Computed values

formula	space group	system	theory	remark	top zone-centre optical mode [cm⁻¹]	experimental value
SrCaNCl	P-3m1	-	PET-OMat-S (machine-learned potential)	without LO-TO splitting	476	-
LaZnGa	P63/mmc	-	DFT (r2SCAN)	without LO-TO splitting	193	-
CuInSSe	I212121	-2.25% uniaxial strain along [001]	CHGNet 0.3.0 (machine-learned potential)	without LO-TO splitting	227	-
KNbO3	Amm2	biaxially strained by +0.8% in the (010) plane	r²SCAN+D3(BJ)-ATM	without LO-TO splitting	602	unstrained KNbO3 (orthorhombic perovskite, Amm2): highest zone-centre phonon 601 cm⁻¹ (ceramic, Raman)